First-principles data

When ordered Ba$_{0.5}$Sr$_{0.5}$HfO$_3$ (Imm2, No. 44) is calculated with HISS, the volume is 14.0 Å³/atom. We ran PET-OMat-S (machine-learned potential) on ordered GeS$_{0.25}$Se$_{0.25}$Te$_{0.5}$ (R3m, No. 160) (-1% biaxial strain in the (0001) plane) and found that its volume is 25.2 Å³/atom. When SnHfO$_4$ (Cmmm, No. 65) (at 9 GPa) is calculated with r2SCAN, the volume is 11.8 Å³/atom. When Al$_2$Ag$_2$La (I4/mmm, No. 139) (at 3 GPa) is calculated with LAK, the volume is 21.7 Å³/atom. When Pt$_2$SnTiS$_7$Te (Cm, No. 8) is calculated with r2SCAN, the volume is 22.0 Å³/atom. When ZnCa$_2$ (I4/mcm, No. 140) is calculated with r2SCAN+rVV10, the volume is 30.6 Å³/atom. We ran PBEsol on InZnPtTi (F-43m, No. 216) and found that its volume is 16.2 Å³/atom. When NbS (niobium monosulfide) (P-6m2, No. 187) (-2% biaxial strain in the (10-10) plane) is calculated with r2SCAN, the volume is 15.3 Å³/atom. Experiment gives unstrained NbS (P-6m2) a volume of 15.55 Å³/atom (diffraction). When BaSr2Te3 (P-3m1) is calculated with r2SCAN, the volume is 39.8 Å³/atom. When Li$_2$SrGeS$_2$Se$_2$ (C2, No. 5) is calculated with PBEsol, the volume is 21.9 Å³/atom. When AlB$_2$P$_3$ (P3m1, No. 156) is calculated with LDA, the volume is 14.0 Å³/atom. When AuSb (I4/mmm) is calculated with optB88-vdW, the volume is 24.0 Å³/atom. We ran r2SCAN on InScKCsCl$_6$ (R3, No. 146) and found that its volume is 32.0 Å³/atom. When AgCa$_2$Si (Fm-3m, No. 225) is calculated with r2SCAN, the volume is 23.7 Å³/atom. We ran r2SCAN on GeZr$_3$C$_3$Sn (Amm2, No. 38) and found that its volume is 19.0 Å³/atom. When Ga$_2$Si$_2$O$_7$ (C2/m, No. 12) is calculated with optB88-vdW, the volume is 10.8 Å³/atom.